Calculated properties

| Crystal | Symmetry | System | expt. | Method | Remark | Result |
|---|---|---|---|---|---|---|
| BiCdClS₂ | Pnma, orthorhombic | - | a = 9.541, b = 3.97, c = 12.545 Å (293 K, diffraction, on the paper's own axes) | PBEsol | - | cell parameter a 9.386 Å; b 3.954 Å; cell parameter along the c axis 12.52 Å; calculated density 6.017 g/cm3; average nearest-neighbor distance ⟨d_NN⟩ 2.604 Å; minimum first-shell coordination distance d_min of Cl 2.676 Å |
| ordered PbZr₀.₅Ti₀.₅O₃ | Amm2, orthorhombic | under uniaxial strain of -1% in the [010] direction | - | LDA | - | calculated band-gap energy 2.09 eV |
| TaWSi4 | C2/m | -3% uniaxial strain along [100] | - | SevenNet-l3i5 (machine-learned potential) | - | atomic volume 14.1 Å3/atom |
| TaW6 | I4/mmm | +1.5% biaxial strain in the (001) plane, other dimensions held | - | PET-MAD-S 1.6 (machine-learned potential) | - | elastic strain energy 11.40 meV/atom; average in-plane stress (tensile positive) 7.302 GPa |
| wurtzite GaN | P63mc | +3.6% biaxial strain in the (0001) plane, other dimensions held | unstrained GaN (P63mc): highest zone-centre phonon = 692 cm⁻¹ (300 K, inelastic x-ray scattering) | Stillinger-Weber (force field) | without LO-TO splitting | ω_max(Γ) 813 1/cm |
| HfSi5N8 | R-3m | - | - | SevenNet-l3i5+D3(BJ) (machine-learned potential) | - | lowest optical phonon frequency at Γ (imaginary shown as negative) 129.0 1/cm |
| ZnCo3C | Pm-3m | spins ferromagnetic | - | PBEsol | - | net spin moment 0.20 μ_B/atom |
| Al₂CoRu | Fm3̄m, cubic | - | - | r2SCAN | - | electronic density of states near the Fermi level (within about 0.2 eV) 0.372 states/eV per atom; ⟨v_F⟩ 6.168 10⁵ m/s |
| Si₄TaTi₃ | Pmmm, orthorhombic | under biaxial strain of +1% in the (100) plane | - | PBE | - | calculated band-gap energy 0.00 eV |
| MgZnO2 | P4/mmm | -1% uniaxial strain along [100] | MgZnO2 (alloy, P63mc): band gap = 4.5 eV (film) | HSE06 | - | calculated direct band gap 4.988 eV |
| CuCd2Al | Pm | - | - | MACE-MPA-0 (machine-learned potential) | without LO-TO splitting | ω_max(Γ) 264 1/cm |
| ordered ZnS₀.₆Te₀.₄ | R3m, rhombohedral | - | - | r2SCAN | without LO-TO splitting | ω_max(Γ) 332 1/cm |
| MgCN2 | R-3m | - | - | PBEsol | - | lowest optical phonon frequency at Γ (imaginary shown as negative) 257.0 1/cm |
| Al₃Ga₂N₆Y | P3m1, trigonal | - | - | r2SCAN | - | atomic volume 11.9 Å3/atom |
| ordered Ge₀.₅Sn₀.₅S₀.₅Te₀.₅ | R3m, rhombohedral | - | - | PBE | - | orientationally averaged effective hole mass (harmonic average) 0.170 mₑ |
| BaFe2P2 | I4/mmm | -1% biaxial strain in the (100) plane | - | PET-OMat-S (machine-learned potential) | - | elastic strain energy 1.985 meV/atom; average in-plane stress (tensile positive) -1.869 GPa |
| ordered GaTe₀.₂₅Se₀.₂₅S₀.₅ | P3m1, trigonal | - | - | PBE+D3 | - | lowest optical phonon frequency at Γ (imaginary shown as negative) 22.87 1/cm |
| BiCr₂O₆Y | R3, rhombohedral | +3.6% equibiaxial strain in (0001), other strain components zero | - | WC | - | net spin moment 0.60 μ_B/atom |
| O₂PbSn | Cm, monoclinic | - | - | r2SCAN | doubtful: it includes the strain energy of another functional's geometry | formation energy -1.23 eV atom⁻¹ |
| BiLiS₆Zr₂ | Pmm2, orthorhombic | - | - | r2SCAN | - | calculated direct band gap 1.734 eV |
| DyNiSb | F-43m | - | - | RPBE | - | electronic density of states near the Fermi level (within about 0.2 eV) 4.562 states/eV per atom; ⟨v_F⟩ 0.279 10⁵ m/s; spin polarisation near the Fermi level -96.06 %; largest local spin magnetic moment μ_spin 5.047 Bohr magnetons |
| Mo₂O₁₁V₂ | R3̄m, rhombohedral | - | - | PBE+D3(BJ) | - | cell parameter a 5.429 Å; cell parameter along the c axis 24.84 Å; calculated density 3.691 g/cm3; average nearest-neighbor distance ⟨d_NN⟩ 1.774 Å |
| Ge₂TiV | Pmmm, orthorhombic | pressurized to 3 GPa | - | PBEsol | - | atomic volume 14.5 Å3/atom |
| HfS₂Se₂Sn | - | sheet, uniaxially strained in-plane by +2%, normal to a shortest lattice vector | - | r2SCAN | - | cell parameter a 3.706 Å; b 6.669 Å; average nearest-neighbor distance ⟨d_NN⟩ 2.576 Å; out-of-plane distance between the outermost atoms 3.000 Å; minimum first-shell coordination distance d_min of S 2.493 Å; longest S–X distance (X = first-shell neighbor) 2.827 Å |
| ordered SnS₁.₇₅Se₀.₂₅ | R3m, rhombohedral | - | - | r2SCAN | doubtful: it includes the strain energy of another functional's geometry | formation energy -0.48 eV atom⁻¹ |
| CoNiRu₂ | P6̄m2, hexagonal | keeping the Ru₂PtNi lattice | - | LDA | - | net spin moment 0.20 μ_B/atom |
| Ni₂Pd | C2/c, monoclinic | under biaxial strain of -1.6% in the (010) plane | - | PBEsol | - | atomic volume 11.7 Å3/atom |
| BrCdCsI₂ | Fmmm, orthorhombic | - | - | LDA | doubtful | orientationally averaged effective hole mass (harmonic average) 1.067 mₑ |
| ordered Cd₀.₅Zn₀.₅O | Cm, monoclinic | +2% equibiaxial strain in (001), other strain components zero | - | PET-MAD-S 1.6 (machine-learned potential) | - | elastic strain energy 8.352 meV/atom; average in-plane stress (tensile positive) 4.683 GPa |
| C₃HfMoTa | P3̄m1, trigonal | - | - | PBEsol | - | electronic density of states near the Fermi level (within about 0.4 eV) 0.349 states/eV per atom |
| MnSiSb2 | P3m1 | +1.5% biaxial strain in the (0001) plane | - | r2SCAN | - | electronic density of states near the Fermi level (within about 0.2 eV) 0.371 states/eV per atom; ⟨v_F⟩ 5.208 10⁵ m/s; spin polarisation near the Fermi level -26.82 %; largest local spin magnetic moment μ_spin 3.852 Bohr magnetons |
| TlAsGe2N4 | I-4 | at 8 GPa | - | PBEsol | - | change in cell volume -9.141 % |